formula, symmetry, system, experiment, method, remark, result
KCuTe, -, "(11-20) thin film, about 11 Å thick (on the ordered crystal's own axes), with Rb for the outermost K", -, HSE06, -, calculated electronic band gap 2.15 eV
BaAuSn, P-6m2, "(11-20) surface, 7.3 Å film", -, r2SCAN, -, work function 3.38 eV
monoclinic CuC4N2H4Cl2, C2/m, "atomically thin sheet, 2 layers", -, r2SCAN+D3(BJ)-ATM, -, cleaving energy 0.30 J m-2
SrPdAs, P63/mmc, "(11-20) surface, 6.4 Å film", -, HISS, doubtful: it includes the strain energy of another functional's geometry, surface energy per unit area 1.03 J m-2
trigonal Mg7In2, P-31m, "(11-20)-oriented surface, 8.3 Å film", -, PBEsol+D3(BJ), doubtful: it includes the strain energy of another functional's geometry, surface energy per unit area 0.98 J m-2
X1-lanthanum oxyorthosilicate, -, "Y_La center (8-fold site), 1 in 8", -, HSE06, -, substitutional energy 0.17 eV
cubic Mn2FeGa, Fm-3m, "neutral Vac_Ga center, 32-atom cell, from the pure elements", -, mBEEF, doubtful: it includes the strain energy of another functional's geometry, formation enthalpy 2.76 eV
cubic NbW2Mo, F-43m, "Ti_W center (next to 4 Mo and 4 W), 1 in 16", -, r2SCAN, -, substitutional energy -0.04 eV
monoclinic Hf2TiS4Se2, C2/m, -, -, GW (G0W0@r2SCAN), -, calculated smallest valence-to-conduction band gap at the same k-point 1.384 eV
tetragonal V2Al3, P4/m, -, -, r2SCAN, -, a 6.041 Å; lattice constant c 3.905 Å; density 4.260 g/cm3; mean nearest-neighbour distance 2.607 Å; shortest nearest-neighbor distance 2.590 Å
La2Rh3Co2B4, Fmmm, -, -, vdW-DF-cx, -, "near-Fermi-level density of states (DOS, window half-width ≈ 0.4 eV) 0.408 states/eV per atom"
D022 tantalum trialuminide, I4/mmm, "Ag_Al center (site 1 of 2), 1 in 27", -, PET-MAD-S 1.6 (machine-learned potential), -, substitutional energy 1.30 eV
KCdCO3F, P-6c2, "rubidium-on-potassium substitution, 1 in 6", "undoped KCdCO3F (P-6m2): optical gap 5.11 eV (powder, diffuse reflectance)", r2SCAN, -, calculated largest energy gap near the Fermi level 3.712 eV; calculated energy gap between occupied and unoccupied states 3.712 eV
orthorhombic SiGe, Pmm2, "neutral Vac_Si center (site 1 of 5), 64-atom cell", -, HSE06, doubtful: a label or description may not fit the structure that was computed, calculated energy gap between occupied and unoccupied states 0.000 eV
monoclinic Ta6NbN7, Pm, "Ti_Ta center (site 2 of 3), 1 in 12", -, PBEsol, -, substitutional energy -0.55 eV
rhombohedral Hf3Zr3TaN8, R-3m, "neutral Ta_Zr center, 30-atom cell", -, PBEsol, -, "near-Fermi-level density of states (DOS, window half-width ≈ 0.4 eV) 0.307 states/eV per atom"
tetragonal Fe6Co4PdNi, P4mm, -, -, WC, -, "near-Fermi-level density of states (DOS, window half-width ≈ 0.4 eV) 0.934 states/eV per atom; spin polarization P close to the Fermi level -63.61 %; highest spin magnetic moment among all atomic sites 2.819 μB"
Y2Pt2Pd4B, I4/mmm, "Ti substituting for Y, 12.5% Ti", -, PBEsol, -, "near-Fermi-level density of states (DOS, window half-width ≈ 0.4 eV) 0.501 states/eV per atom"
cubic Rb2PdF6, Fm-3m, "(111)-oriented surface, 4.9 Å film", -, HSE06, -, calculated electronic band gap 4.86 eV
tetragonal NaAgGaAlO4, I-4, -, -, HSE06, doubtful: the cell and its end members may not have kept one structure, enthalpy of mixing ΔH_mix from the I-4 end members Ag2GaAlO4 and Na2GaAlO4 0.639 meV/atom
Ta5W3, P4/mmm, -, -, HSE06, -, "near-Fermi-level density of states (DOS, window half-width ≈ 0.2 eV) 0.726 states/eV per atom"
monoclinic Pb3Sn2S5, C2/m, "(010)-oriented surface, 8.2 Å film", -, PBEsol, -, electron affinity 3.50 eV
tetragonal Zr5MoRh4, P4/mmm, -, -, PET-OMAD-S (machine-learned potential), without LO-TO splitting, highest Γ-point phonon frequency 241 cm⁻¹
cubic ZrRh3B, Pm-3m, "Pd_Rh center, 1 in 24", -, TM, doubtful: it includes the strain energy of another functional's geometry, substitutional energy 0.86 eV
Ti6CSb, R-3, "Sn substituting for Sb, 1 in 4", -, r2SCAN+SOC, -, substitutional energy 0.43 eV
Pd5Au, Cmmm, "(100) surface, 7.8 Å film", -, r2SCAN+SOC, -, "near-Fermi-level density of states (DOS, window half-width ≈ 0.2 eV) 1.683 states/eV per atom"
tetragonal Nb4Ir5, I4/mmm, -, -, MACE-MPA-0 (machine-learned potential), -, E_f -0.46 eV per atom
orthorhombic BaMgS2, Pnma, -, -, r2SCAN+SOC, doubtful: it includes the strain energy of another functional's geometry, E_f -2.06 eV per atom
tetragonal ZnAl, P4/nmm, "neutral C_i center, 32-atom cell, Al-rich", -, r2SCAN+rVV10, doubtful, formation enthalpy 1.31 eV
orthorhombic CdHgSeTe, Pmc2_1, "(010)-oriented surface, 7.7 Å film", -, HISS, doubtful: it includes the strain energy of another functional's geometry, surface energy per unit area 0.23 J m-2
monoclinic InGa3Al2N6, C2, -, -, r2SCAN, doubtful, harmonic mean of the directional hole effective masses 0.511 m0
orthorhombic MnAu2Ga, Pmmm, "neutral Vac_Au center (site 2 of 2), 32-atom cell", -, PBEsol, -, "near-Fermi-level density of states (DOS, window half-width ≈ 0.4 eV) 0.479 states/eV per atom; net spin magnetic moment per cell 0.032 μB; highest spin magnetic moment among all atomic sites 3.817 μB"